First-principles data

crystal & symmetry & case & experiment & method & remark & result \\
\hline
LaMn$_{2}$GeSi & I4mm & biaxially strained by +1.5% in the (001) plane & - & PBEsol & - & strain energy 4.204 meV per atom; average in-plane normal stress (+ tensile, − compressive) 2.766 GPa \\
KTlO & C2/m & -1.2% uniaxial deformation along [010] & - & GW (G0W0@HSE06) & - & calculated VBM–CBM gap 2.4 eV \\
Mn$_{2}$FePtPd$_{2}$ & P4mm & - & - & PBEsol+DMFT & not the ground state & highest long-lived on-site d-electron moment in the paramagnetic (PM) phase 3.890 μB; largest instantaneous d-shell magnetic moment 3.986 μB \\
Hf8Ni & I4/mmm & - & - & SOGGA & - & D(E) averaged from about 0.2 eV below to about 0.2 eV above E$_{F}$ 1.505 states/eV per atom \\
monoclinic disilver carbonate & - & - & - & TASK & doubtful & directional harmonic mean hole mass ⟨1/m$_{h}$*⟩⁻¹ 1.077 m0 \\
Mn3Cu2IrSi6 & C2/m & - & - & HSE06 & - & D(E) averaged from about 0.4 eV below to about 0.4 eV above E$_{F}$ 0.257 states/eV per atom; VRH shear modulus G 44.68 GPa; VRH Young's modulus 125.5 GPa; Poisson's ratio (Hill) 0.405; v$_{L}$ (polycrystal) 5.928 km s⁻¹; polycrystalline transverse sound velocity 2.374 km s⁻¹ \\
KAgO$_{2}$ & Pmmm & - & - & vdW-DF2 & - & calculated smallest direct gap 0.713 eV \\
Na$_{2}$AgCl & Cmcm & - & - & SevenNet-0 (machine-learned potential) & - & B$_{0}$ 17 GPa \\
CoPt$_{2}$Al$_{5}$ & I4/mmm & - & - & r2SCAN & - & D(E) averaged from about 0.2 eV below to about 0.2 eV above E$_{F}$ 0.351 states/eV per atom \\
RbGaP & C2/m & - & - & r2SCAN & - & volume 26 A^3/atom \\
AgCu$_{2}$PSe$_{4}$ & P-42m & - & - & PBEsol & - & lowest optical phonon frequency at Γ (imaginary shown as negative) 23.27 cm^-1 \\
ordered PbSe$_{0.5}$S$_{0.5}$ & P4/mmm & biaxially strained by +1.5% in the (001) plane & - & MACE-MPA-0 (machine-learned potential) & - & strain energy 4.304 meV per atom; average in-plane normal stress (+ tensile, − compressive) 1.531 GPa \\
TiMnIrRu & P4/nmm & - & - & r2SCAN & - & total magnetic moment per atom 1.0 μ_B/atom \\
orthorhombic-I HfO2 & Pbca & +1.5% shear strain between [001] and [010] & unstrained HfO2 (phase not stated): band gap = 5.55 eV & HSE06 & - & calculated VBM–CBM gap 6.0 eV \\
PdCo$_{2}$PtSn$_{2}$ & P3m1 & - & - & PBEsol+DMFT & - & highest long-lived on-site d-electron moment in the paramagnetic (PM) phase 0.934 μB; largest instantaneous d-shell magnetic moment 1.607 μB; quasiparticle mass enhancement 2.350 \\
ZrPtGe & Pnma & +0.5% biaxial strain in the (001) plane & unstrained ZrPtGe (Pnma): volume = 16.91 Å³/atom (295 K, diffraction) & PBEsol & - & volume 17 A^3/atom \\